crystal; space group; case; measured; functional; remark; result
ScNbO4; P-4m2, #115; -; -; PBEsol; -; "lattice constant a 3.478 angstrom; unit-cell parameter c 5.150 angstrom; D_calc 5.381 g/cm³; average nearest-neighbor distance 2.003 angstrom"
NaAgH2O2; P21212; +2% uniaxial strain along [100]; -; PBEsol; -; "lattice constant a 6.522 angstrom; b-axis lattice constant 6.706 angstrom; unit-cell parameter c 2.942 angstrom; D_calc 4.255 g/cm³; average nearest-neighbor distance 1.391 angstrom; d_min(Na–first shell) 2.302 angstrom"
wurtzite BeTe; P63mc; -; BeTe (F-43m): density = 5.09 g/cm³; PBE; -; "lattice constant a 3.993 angstrom; unit-cell parameter c 6.591 angstrom; D_calc 4.985 g/cm³; average nearest-neighbor distance 2.451 angstrom; d_min(Te–first shell) 2.451 angstrom; maximum distance from Te to its first-shell neighbors 2.463 angstrom"
NiAs-type MnTe; -; -3% isotropic strain within the (0001) plane; unstrained MnTe (NiAs type, P63/mmc): a = 4.12, c = 6.7 Å (composition may deviate from nominal); PBE; doubtful; "lattice constant a 3.995 angstrom; unit-cell parameter c 6.658 angstrom; average nearest-neighbor distance 2.844 angstrom; d_min(Te–first shell) 2.844 angstrom; maximum distance from Te to its first-shell neighbors 2.844 angstrom"
MgGeN2; P-6m2, #187; -; MgGeN2 (Pna21): density = 4.41 g/cm³ (X-ray density, X-ray powder diffraction); PBE; -; "lattice constant a 3.539 angstrom; unit-cell parameter c 4.182 angstrom; D_calc 4.575 g/cm³; average nearest-neighbor distance 2.043 angstrom"
tetragonal PbTiO3; -; uniaxially strained by -1.5% along [001]; "unstrained PbTiO3 (macedonite, tetragonal, P4mm): density = 7.82 g/cm³ (natural mineral); unstrained PbTiO3 (tetragonal perovskite, P4mm): a = 3.899, c = 4.153 Å"; PBEsol; -; "lattice constant a 3.874 angstrom; D_calc 7.995 g/cm³; average nearest-neighbor distance 1.995 angstrom; maximum distance from O to its first-shell neighbors 1.968 angstrom; mean strain normal to the load axis 0.318 %"
ordered Nb0.75Ta0.25O2; C222, #21; -; -; PBEsol; -; "lattice constant a 5.672 angstrom; b-axis lattice constant 8.730 angstrom; unit-cell parameter c 5.680 angstrom; D_calc 6.939 g/cm³; average nearest-neighbor distance 1.992 angstrom; d_min(O–first shell) 1.959 angstrom"
WMoTa2S8; P3m1; -0.5% biaxial strain in the (0001) plane; -; PBE+D3(BJ); -; "lattice constant a 3.211 angstrom; unit-cell parameter c 24.08 angstrom; D_calc 6.936 g/cm³; average nearest-neighbor distance 2.431 angstrom; d_min(S–first shell) 2.411 angstrom; maximum distance from S to its first-shell neighbors 2.448 angstrom"
Be3CuO4; Amm2, #38; -; -; PBE; -; "lattice constant a 2.755 angstrom; b-axis lattice constant 6.716 angstrom; unit-cell parameter c 7.334 angstrom; D_calc 3.783 g/cm³; average nearest-neighbor distance 1.670 angstrom"
ZrNiSi; Pnma; -; a = 6.47, b = 3.815, c = 7.263 Å (quoted from experiment, on the paper's own axes); PBE; -; "lattice constant a 6.482 angstrom; b-axis lattice constant 3.810 angstrom; unit-cell parameter c 7.294 angstrom"
ordered Hf0.5Ti0.5C; R-3m, #166; -; -; r2SCAN; -; "lattice constant a 3.181 angstrom; unit-cell parameter c 15.52 angstrom; D_calc 9.171 g/cm³; average nearest-neighbor distance 2.230 angstrom; d_min(Hf–first shell) 2.281 angstrom; maximum distance from Hf to its first-shell neighbors 2.281 angstrom"
PdNiGe2; P4mm; -; -; PBEsol; -; "lattice constant a 3.346 angstrom; unit-cell parameter c 5.037 angstrom; D_calc 9.139 g/cm³; average nearest-neighbor distance 2.451 angstrom"
NiAs-type IrSn; -; -; a = 3.988, c = 5.567 Å (NiAs type); PBE; -; "lattice constant a 4.035 angstrom; unit-cell parameter c 5.656 angstrom; D_calc 12.95 g/cm³; average nearest-neighbor distance 2.725 angstrom; d_min(Sn–first shell) 2.725 angstrom; maximum distance from Sn to its first-shell neighbors 2.725 angstrom"
Ti2NbVSi4; Pmm2, #25; -; -; PBE; -; "lattice constant a 3.513 angstrom; b-axis lattice constant 7.541 angstrom; unit-cell parameter c 4.417 angstrom; D_calc 4.995 g/cm³; average nearest-neighbor distance 2.569 angstrom"
Hf2ZrNbN4; Cmmm; -4.5% uniaxial strain along [001]; -; r2SCAN; -; "lattice constant a 6.523 angstrom; b-axis lattice constant 9.065 angstrom; unit-cell parameter c 3.047 angstrom; D_calc 11.01 g/cm³; average nearest-neighbor distance 2.232 angstrom; d_min(N–first shell) 2.231 angstrom"
ordered In0.25Al0.75As; Cm, #8; uniaxially strained by +2% along [001]; -; PBEsol; -; "lattice constant a 13.49 angstrom; b-axis lattice constant 4.060 angstrom; unit-cell parameter c 7.217 angstrom; D_calc 4.225 g/cm³; average nearest-neighbor distance 2.479 angstrom; d_min(In–first shell) 2.597 angstrom"